Computed values

Ga3AlP2Sb2 (R3m) | DFT-PBEsol | mean atomic volume 24.3 Å³ per atom
Fe2Pd8Sb (C2/m) | DFT-PBEsol | mean atomic volume 14.6 Å³ per atom
SnSbTe3 (P-1) | DFT (LDA) | N(E) within ~0.4 eV of EF 0.444 states/eV per atom
Y2TaPd9 (P4/mmm) | DFT-r2SCAN | a-axis length 4.036 angstrom | c-axis lattice parameter 12.12 angstrom
Ir2MnTe6 (C2/m), (0 1 0) facet, film thickness 4.0 Å | HSEsol (remark: doubtful: this k-mesh is coarse for a metal) | workfunction 4.87 eV
YPt3As (I4mm), point defect Ni_Pt (8-fold site), site fraction 1/15 | N12 (remark: doubtful: it includes the strain energy of another functional's geometry) | ΔE_sub 0.10 eV
Y2Ni2O7 (Fd-3m), neutral point defect V_O (next to 4 Y), cell size N_atoms = 44 | DFT-PBEsol (remark: doubtful: the moment doesn't fit the electron count, so bands are partly filled on this k-mesh) | net μ_spin per cell 1.142 μB | maximum spin magnetic moment on a single atom 0.095 μB
skippenite (Bi2Se2Te), point defect Re_Bi, site fraction 1/14 | DD-r2SCANH (remark: doubtful) | calculated largest eigenvalue gap in the neighborhood of the Fermi level 0.478 eV | calculated energy of the lowest unoccupied state relative to the highest occupied state 0.478 eV [measured: undoped Bi2Se2Te (alloy, R-3m): band gap = 0.25 eV (ARPES at 10-80 K)]
Sr-åkermanite (Sr2MgSi2O7) (P-421m), Rb substituting for Sr, 1 in 8 | DFT-PBEsol | net μ_spin per cell 1 μB | maximum spin magnetic moment on a single atom 0.078 μB
Y4Ni6TlInGe8 (I-42m) | DFT (LDA) (remark: doubtful: it includes the strain energy of another functional's geometry) | E_form -0.54 eV per atom
Ba6Mg2In (Fmmm), (1 0 0) facet, film thickness 6.1 Å | BLYP (remark: doubtful: it includes the strain energy of another functional's geometry) | γ_surf 0.38 J m⁻²
ZrSb (Cmcm) | DFT-HSE06 | N(E) within ~0.4 eV of EF 0.470 states/eV per atom
La2PdCu (Amm2), (0 1 0) facet, film thickness 5.9 Å | DFT-r2SCAN | workfunction 3.18 eV
Hf2Sn3Se10 (C2/m) | r2SCAN+D3(BJ) | mean atomic volume 26.2 Å³ per atom
SnSO (P213) | DFT-PBEsol (remark: doubtful) | extinction coefficient k at 589 nm 0.672
NbVMo2 (Fm-3m), neutral V-on-Nb antisite, 32-atom cell, from the pure elements | MACE-MPA-0 (machine-learned potential) | E_form 0.07 eV
Sc2TiSnN (P4/mmm), point defect Fe_Sn, Fe doping level: 12.5% | DFT-r2SCAN (remark: doubtful) | net μ_spin per cell 1.71 μB
HfRh6Al5 (Cmmm) | SevenNet-0 (machine-learned potential) | modulus of rigidity (Hill average) 42.70 GPa | VRH-averaged elastic modulus E 119.4 GPa | Poisson's ratio νH in the Hill approximation 0.398 | polycrystalline longitudinal sound velocity 5.277 km s⁻¹ | speed of sound (shear waves, polycrystal) 2.171 km s⁻¹ | ΘD (elastic) 302.0 K
Nb3Cu (P4/nmm), neutral point defect V_Cu, 32-atom host supercell, Cu-rich regime | DFT-HSE06 (remark: doubtful: it includes the strain energy of another functional's geometry) | E_form 1.65 eV
Zr5Sn3Si (P63/mcm), point defect As_Si, site fraction 1/4 | DFT-r2SCAN | N(E) within ~0.4 eV of EF 0.529 states/eV per atom
ordered AlAs0.25P0.75 (Pm-3m) | SevenNet-0 (machine-learned potential) | E_form -0.37 eV per atom
Y4CS3 (I4/mmm) | DFT-PBEsol | N(E) within ~0.2 eV of EF 0.293 states/eV per atom | modulus of rigidity (Hill average) 70.18 GPa | VRH-averaged elastic modulus E 172.3 GPa | elastic tensor component C11 263.7 GPa | elastic tensor component C12 30.02 GPa | elastic tensor component C13 31.23 GPa
FeSi2 (Cmce), Br substituting for Fe (site 2 of 2), 1 in 16 | DFT-r2SCAN | a-axis length 10.06 angstrom | unit-cell edge length b 7.770 angstrom | c-axis lattice parameter 7.825 angstrom | ⟨dNN⟩ (dopant site, 8-fold coordination) 2.697 angstrom | relative change in volume per atom 4.326 %
CsFe2P2 (I4/mmm) | PBEsol+DMFT | calculated band gap Eg 0.00 eV
Ca4In2Ga2PN3 (I4mm) | MACE-MPA-0 (machine-learned potential) | bulk modulus K 55 GPa
Y5PdCu4 (P4/mmm), neutral point defect Pd_Cu (site 2 of 2), 40-atom supercell, referenced to the pure elements | DFT-PBEsol | E_form -1.27 eV
ordered ZnSe0.5Te0.5 (R3m), neutral point defect Te_Zn (next to 1 Se and 3 Te), cell size N_atoms = 28 | DFT-HSE06 | calculated largest eigenvalue gap in the neighborhood of the Fermi level 1.163 eV | calculated energy of the lowest unoccupied state relative to the highest occupied state 1.163 eV [measured: undoped ZnSe0.5Te0.5 (alloy, F-43m): band gap = 2.12 eV]
La3Pt2NiIn3 (P-62m), (10-10) facet, film thickness 6.6 Å | DFT-r2SCAN | N(E) within ~0.2 eV of EF 0.754 states/eV per atom
Be12Nb (I4/mmm), neutral Be-on-Nb antisite, 52-atom cell, Nb-rich | DFT-r2SCAN | E_form 3.70 eV
NiZnAs (F-43m), Co substituting for Ni, 1 in 8 | SCAN | N(E) within ~0.4 eV of EF 0.464 states/eV per atom
Ba2HgO3 (C2/c) | DFT-r2SCAN | me* 0.52 m0
TiRhP (P-62m), (10-10) facet, film thickness 16.2 Å | MS-PBEl | workfunction 3.58 eV